Compound; Space group; Case; Method; Remark; Result; experiment
ordered Sn₀.₅Si₀.₅Ge₂N₄; C2/m; -; PET-OMAD-S (machine-learned potential); -; cell volume per atom 10.2 Å^3/atom; -
CoSc₃C₄(100) slab; Immm; film thickness 3.4 Å; DFT (PBEsol); -; WF 3.17 eV; -
NiSi (nickel monosilicide); Pmmn; -; DFT (PBEsol); -; "density of states N(E) averaged over approximately EF ± 0.2 eV 0.277 states/eV per atom; avg. Fermi velocity vF 5.804 10⁵ m/s"; -
1T-nickel ditelluride(11-20) slab; -; film thickness 7.7 Å; DFT (PBE); -; WF 4.64 eV; NiTe2 (P-3m1): work function = 4.5 eV (single crystal, (0001) face, 300 K, low-energy cutoff in two-photon photoemission)
GaAs (gallium monoarsenide); -; -; DFT (PBEsol); -; cell volume per atom 22.7 Å^3/atom; volume = 22.59 Å³/atom (diffraction)
Bi3SbSe2Te4; Cm; neutral Se vacancy (site 2 of 2), 30-atom cell, from the pure elements; PBE+D3(BJ); -; formation energy 1.75 eV; -
ZrSiC₂; P3m1; neutral C vacancy (VC) (next to 1 Si and 3 Zr), 32-atom supercell; DFT (PBEsol); -; "computed max. energy gap near EF 0.507 eV; computed gap between the highest occupied and lowest unoccupied levels 0.000 eV"; -
ordered WS₁.₅Se₀.₅; Cm; -; PBE+D3(BJ); -; cell volume per atom 18.0 Å^3/atom; -
InGa3PAs3; Pm; -; PBE+D3; -; computed VBM–CBM gap 0.00 eV; -
Al₂Hf₅C₃; R-3m; neutral Al vacancy (VAl), 30-atom supercell; DFT (PBE); -; "mean outward displacement of first-shell atoms from the defect site 0.002 Å; maximum host-atom displacement 0.050 Å"; -
NbWS₂Se₂; P-6m2; neutral Nb-on-W antisite (NbW), 24-atom supercell; PBE+D3(BJ); -; "mean outward displacement of first-shell atoms from the defect site 0.029 Å; maximum host-atom displacement 0.032 Å"; -
Ge3Si7; C2; In substituting for Ge (site 1 of 2), 1 in 9; PET-MAD-S 1.6 (machine-learned potential); -; substitution energy 0.93 eV; -
3R-niobium(IV) sulfide; -; 2D sheet, 3L; rev-vdW-DF2; -; "mean nearest-neighbour distance 2.477 Å; thickness between the outermost atoms 15.24 Å; mean spacing of neighbouring layers 6.050 Å"; -
HfN (hafnium(III) nitride); P6₃/mmc; (10-10) facet, film thickness 5.5 Å; PET-OMAD-S (machine-learned potential); -; surface energy γ 1.95 J/m2; -
Th2Zn17-type Co₁₇Th₂; -; -; r2SCAN meta-GGA; -; "unit-cell edge length a 8.339 Å; lattice constant c 12.19 Å"; -
WO3; P4/nmm; -; HSE06@PBE; -; computed VBM–CBM gap 2.18 eV; WO3 (monoclinic, P21/c): band gap = 2.8 eV
Ga₆N₅P; Cm; Se replacing N (SeN) (site 3 of 5), sublattice concentration 1/10; r2SCAN meta-GGA; -; "unit-cell edge length a 17.77 Å; unit-cell parameter b 3.348 Å; lattice constant c 5.444 Å; average distance from the dopant site to its 4 nearest neighbors 2.406 Å; atomic volume change ΔΩ/Ω0 6.731 %"; -
SnSb₂S₂Te₂; R3m; 2D sheet, 2L; optB88-vdW; -; cleaving energy 0.42 J/m2; -
Ni₃Ru; Pmmn; -; PET-OMat-S (machine-learned potential); -; cell volume per atom 11.6 Å^3/atom; -
InGaAs2; P3m1; (11-20) surface, 8.3 Å film; HSE06 hybrid DFT; -; computed minimum direct energy gap 1.933 eV; bulk Ga0.5In0.5As (alloy, F-43m): band gap = 0.81 eV
Ga3Al2Sb5; Imm2; (100) surface, 8.7 Å film; HSE06+D3(BJ); -; ionization potential 5.06 eV; -
matlockite-type BaFCl; P4/nmm; S replacing Cl (SCl), sublattice concentration 1/8; r2SCAN meta-GGA; -; "unit-cell edge length a 4.402 Å; lattice constant c 7.264 Å; average distance from the dopant site to its 9 nearest neighbors 3.290 Å; atomic volume change ΔΩ/Ω0 0.606 %"; -
WSnS₃Se; P3m1; -; r2SCAN+rVV10; -; computed gap between the highest occupied and lowest unoccupied levels 0.018 eV; -
ordered LiTa₀.₅Nb₀.₅O₃; Amm2; -; DFT-LDA; doubtful: it includes the strain energy of another functional's geometry; ΔEf -2.80 eV/atom; -
GeBi2Se4; R3m; neutral Bi vacancy (site 2 of 2), 28-atom cell, from the pure elements; rev-vdW-DF2; doubtful; formation energy 1.70 eV; -
WMo; Imma; (001) surface, 13.3 Å film; DFT-LDA; doubtful: it includes the strain energy of another functional's geometry; surface energy γ 3.41 J/m2; -
layered MnLi₂O₃; C2/m; neutral Mn vacancy (VMn), 36-atom supercell; DFT (PBEsol); doubtful: the moment doesn't fit the electron count, so bands are partly filled on this k-mesh; "net spin magnetic moment per cell 0.727 Bohr magnetons; maximum local spin moment 2.264 Bohr magnetons"; -
MoSi2-type AlAu2; I4/mmm; (001) surface, 13.1 Å film; PET-OMAD-S (machine-learned potential); -; surface energy γ 1.44 J/m2; -
PtHfS₄; -; 2D sheet; DFT (PBEsol); -; electron affinity χ 4.84 eV; -
ordered ZnSe₀.₅Te₀.₅(11-20) slab; P3m1; film thickness 6.3 Å; DFT (PBE); -; surface energy γ 0.21 J/m2; -
WZn₆TeN₈; Pm; C replacing N (CN) (site 3 of 6), C doping level: 6.25%; r2SCAN meta-GGA; -; "net spin magnetic moment per cell 0.997 Bohr magnetons; maximum local spin moment 0.294 Bohr magnetons"; -
ZnSe (zinc monoselenide); -; (110) facet, film thickness 15.9 Å; DFT (PBEsol); -; computed minimum direct energy gap 1.593 eV; bulk ZnSe (F-43m): band gap = 2.8 eV (bulk)